DFT results

TeO₃ (No. 167) was studied in PBEsol, where its hole mass (harmonic mean over directions) equals 2.758 m_e. Hf2Ge (I4/mcm) (+1.6% biaxial strain in the (110) plane, other dimensions held) was studied in HSE06, where its computed band gap equals 0.00 eV. Experimentally, unstrained Hf2Ge (I4/mcm) has a band gap of 0 eV (metallic, no gap). Within r2SCAN, SnInCuCo₃ (No. 156) is found to have a density of states within about 0.2 eV of the Fermi level of 0.551 states/eV per atom. RhPbO₃ (No. 194) was studied in MACE-MPA-0 (machine-learned potential), where its lowest optical phonon at the zone centre (negative if imaginary) equals -178.0 cm⁻¹. Within BEEF-vdW, TiTlAg₃S₄ (No. 215) is found to have an electron effective mass of 1.30 electron masses. Al₂In₂NAs₃ (No. 156) was studied in PBEsol, where its density of states within about 0.2 eV of the Fermi level equals 0.083 states/eV per atom. InAu₅Co₄ (No. 123) was studied in PBEsol, where its density of states within about 0.2 eV of the Fermi level equals 1.183 states/eV per atom, its spin polarisation near the Fermi level equals -71.17 % and its largest spin moment on one atom equals 1.703 μB. W2GePt3 (Cm) was studied in TPSS (remark: doubtful: it includes the strain energy of another functional's geometry), where its formation energy equals -0.11 eV per atom. Within r2SCAN, Cu₂Au₈Mn (No. 12) ((100) in-plane biaxial strain of +1.5%) is found to have a volume of 16.4 Å³ per atom. Sn₂ZrS₄Se₂ (No. 8) ([010] axis strained uniaxially by +2.4%) was studied in r2SCAN+D3(BJ), where its electron effective mass equals 0.62 electron masses. Within LDA, SiO₂ (No. 180) ([0001] axis strained uniaxially by -0.8%) is found to have an electron effective mass of 0.53 electron masses. Measurements on SiO2 (amorphous) find an electron mass of 0.5 m_e (film, tunnelling effective mass, thermally grown thin oxide, Fowler-Nordheim tunnelling). Within SevenNet-l3i5 (machine-learned potential), Cu₂SrGeSe₄ (No. 121) is found to have a formation energy of -0.66 eV per atom. AlNiIrMn (No. 47) was studied in PBEsol, where its density of states within about 0.2 eV of the Fermi level equals 0.423 states/eV per atom, its mean Fermi velocity equals 4.164 10⁵ m/s, its spin polarisation near the Fermi level equals 11.79 % and its largest spin moment on one atom equals 3.424 μB. full-Heusler Co₂MnGe ((001) in-plane biaxial strain of -1.6%) was studied in PET-OMat-S (machine-learned potential), where its energy relative to the unstrained cell equals 4.399 meV/atom and its mean in-plane stress, positive in tension equals -3.587 GPa. Within r2SCAN, CaInBr3 (R3m) (on the lattice of CaInCl3) is found to have a computed band gap of 3.79 eV. Within HSE06, SmAuO2 (R-3m) is found to have a magnetic moment of 1.25 μB per atom. HP-Bi2O3 (P31c) was studied in PBEsol (remark: doubtful), where its hole mass (harmonic mean over directions) equals 1.200 m_e. Within HSE06, Au₂PtLu₃ (No. 123) is found to have a density of states within about 0.2 eV of the Fermi level of 0.471 states/eV per atom. Within LDA, Ru2Mn (P-3m1) (remark: not the ground state) is found to have a density of states within about 0.2 eV of the Fermi level of 1.556 states/eV per atom, a mean Fermi velocity of 2.929 10⁵ m/s, a spin polarisation near the Fermi level of 23.04 % and a largest spin moment on one atom of 1.928 μB. Within r2SCAN+rVV10, Ni₂PdPtFe₄ (No. 65) (at 10 GPa) is found to have a magnetic moment of 1.72 μB per atom. NbTiN₂ (No. 166) was studied in r2SCAN, where its density equals 6.920 g/cm³, its mean distance to the nearest neighbour equals 2.140 Å, its lattice constant a equals 3.042 Å, its lattice constant c equals 15.17 Å and its mean distance from the Nb site to its 6 nearest neighbours equals 2.213 Å. Within r2SCAN+rVV10, C₂H₅N₃O₃ (No. 9) is found to have a volume of 7.9 Å³ per atom. Measurements on it find a volume of 8.42 Å³/atom (77 K, diffraction). Within HSE06, TiZr₃Sb₂As₂ (No. 187) (remark: doubtful: it includes the strain energy of another functional's geometry) is found to have a formation energy of -1.08 eV per atom. V2Nb2S5Se3 (Pm) was studied in HSE06+D3(BJ), where its magnetic moment equals 0.30 μB per atom. Within rMS-RPBEl, TlGaFe₆ (No. 123) is found to have a magnetic moment of 1.79 μB per atom. ZnCN₂ (No. 194) was studied in GW (G₀W₀@HSE06), where its computed band gap equals 4.11 eV. Experimentally, ZnCN2 (I-42d) has a band gap of 4.32 eV (indirect gap). Zn₅Cd₃S₄Se₄ (No. 156) was studied in r2SCAN, where its hole mass (harmonic mean over directions) equals 0.436 m_e. Within r2SCAN, antiperovskite InTi₃N ((001) in-plane biaxial strain of +1%) is found to have a density of 6.163 g/cm³, a mean distance to the nearest neighbour of 2.256 Å, a shortest distance from Ti to its first shell of neighbours of 2.051 Å, a longest distance from Ti to its first shell of neighbours of 2.115 Å and a strain normal to the (001) plane of -2.032 %. When unstrained InTi3N (cubic, Pm-3m) is measured, the density is 6.15 g/cm³ (X-ray density). C₄H₄N₆S₂ (No. 15) was studied in HSE06+D3(BJ), where its volume equals 11.7 Å³ per atom. Experimentally, it has a volume of 11.82 Å³/atom (293 K, diffraction). Within PBEsol, TiPt (No. 198) is found to have a lattice constant a of 5.010 Å, a density of 12.83 g/cm³, a mean distance to the nearest neighbour of 2.658 Å and a shortest distance from Pt to another atom of 2.658 Å. Within r2SCAN, La₂HoO₄Cl (No. 123) is found to have a volume of 18.2 Å³ per atom. Within rev-vdW-DF2, Bi3S3O2 (I4/mmm) is found to have an electron effective mass of 0.22 electron masses.